- tetragonal BiScIn (space group No. 129): WC computed band gap 0.00 eV
- rhombohedral AgSb2Se4 (space group No. 166), on the lattice of AgSb2Te4: SCAN+rVV10 computed band gap 0.00 eV
- FeGe2 (space group I4/mcm): HSE06 computed band gap 0.00 eV; vs measured: band gap = 0 eV (metallic, no gap)
- TaMo2 (space group Fd-3m), on the lattice of TaV2: r2SCAN computed band gap 0.00 eV
- tetragonal Al2HgPo4 (space group No. 82), +3% biaxial strain in the (001) plane, other dimensions held: HSE06 computed band gap 0.79 eV
- trigonal IrBaGeO6 (space group No. 149), -1% biaxial strain in the (0001) plane: vdW-DF-C09 computed band gap 0.00 eV
- trigonal H2Mn2O3 (space group No. 164): HSE06 (remark: not the ground state) computed band gap 1.94 eV
- orthorhombic Mo3W2Ta3 (space group No. 44): rMS-RPBEl computed band gap 0.00 eV